First-principles data

[PBEsol] Ag5Cu2 [I4/mmm], neutral Ag vacancy (site 3 of 3), 35-atom cell: density of states within about 0.4 eV of the Fermi level = 0.276 states/eV per atom
[r2SCAN+SOC] BiSeCl (bismuth selenide chloride) [Pnma, orthorhombic] (remark: doubtful: it includes the strain energy of another functional's geometry): energy of formation = -0.71 eV per atom
[r2SCAN+rVV10] PdNiF6 [R-3], (11-20) surface, 12.3 Å film: net moment = 0.25 μB per atom
[r2SCAN] MoWTa2P4 [P-6m2, hexagonal]: energy of formation = -0.77 eV per atom
[rev-vdW-DF2] LiGeSe2 [P-1, triclinic], S_Se (site 3 of 6), 1 in 24: theoretical widest gap near the Fermi level = 1.142 eV, theoretical gap between filled and empty levels = 1.142 eV [experiment: undoped LiGeSe2 (P-1): band gap = 2.08 eV (UV-visible-NIR diffuse reflectance)]
[PBEsol] RhSrO6I [P312, trigonal], (11-20)-oriented surface, 10.4 Å film: theoretical smallest direct gap = 0.599 eV
[PBEsol] SrInGaS4 [I222]: onset of strong absorption (10 per μm) = 3.097 eV, reflectance at 589 nm = 22.04 %, refractive index at 589 nm = 2.770, extinction coefficient at 589 nm = 0.000, refractive index at 193 nm = 2.123, extinction coefficient at 193 nm = 2.190
[r2SCAN] V3Mn2O8 [C2/m, monoclinic], neutral Mn_V (site 1 of 2), 26-atom cell (remark: doubtful: the average over energy may be far from the value at the Fermi level itself, and can even change the other way): density of states within about 0.4 eV of the Fermi level = 0.247 states/eV per atom
[optB88-vdW] BaIrO3 (barium iridium trioxide) [C2/c, monoclinic], Bi_Ba (10-fold site), 1 in 6: density of states within about 0.4 eV of the Fermi level = 0.536 states/eV per atom
[r2SCAN50] ordered InP0.5Sb0.5 [P1, triclinic], Bi_Sb (site 2 of 2), 1 in 9: theoretical widest gap near the Fermi level = 2.645 eV, theoretical gap between filled and empty levels = 2.645 eV
[optB88-vdW] Ir5Hf3B2 [P4/mbm, tetragonal]: density of states within about 0.4 eV of the Fermi level = 0.317 states/eV per atom
[HSE06] AgBS2 [P2_1, monoclinic], (001)-oriented surface, 14.2 Å film: electron affinity = 3.92 eV
[GAM] Ni6Fe5Mn [C2/m, monoclinic], (100)-oriented surface, 18.2 Å film: density of states within about 0.2 eV of the Fermi level = 0.789 states/eV per atom, spin polarisation near the Fermi level = -61.49 %, largest spin moment on one atom = 3.378 μB
[r2SCAN+D3(BJ)] Zn9Sc2Ca [C2/m, monoclinic]: volume = 16.4 Å³ per atom
[vdW-DF2] CuBC4N4 (copper(I) tetracyanoborate) [P-43m, cubic], Pb_Cu, 1 in 4: net spin moment of the cell = 1 μB, largest spin moment on one atom = 0.527 μB
[r2SCAN+rVV10] gamma-molybdenum monocarbide, Li_Mo, 1 in 18: substitution energy = 3.90 eV